Calculated properties

We ran HSE06 on a (100)-oriented surface of ordered Ga0.2Al0.8P0.8As0.2 (#44) (3.9 Å film) and found that its computed band gap is 2.94 eV. When CuGe2P3 (#9) is calculated with r²SCAN+D3(BJ)-ATM, the computed band gap is 0.21 eV. Measurements on CuGe2P3 (phase not stated) find a band gap of 0.9 eV (298 K). When a (001)-oriented surface of LiO (#62) (12.3 Å film) is calculated with HSE12s, the computed band gap is 4.27 eV. When bulk LiO (P63/mmc) is measured, the optical gap is 3.0 eV (powder, 295 K, UV/Vis diffuse reflectance). When zircon-type ZrSiO4 is calculated with HSE06, the computed band gap is 6.52 eV. Measurements on it find a band gap of 6.5 eV (body-centred tetragonal, approximate).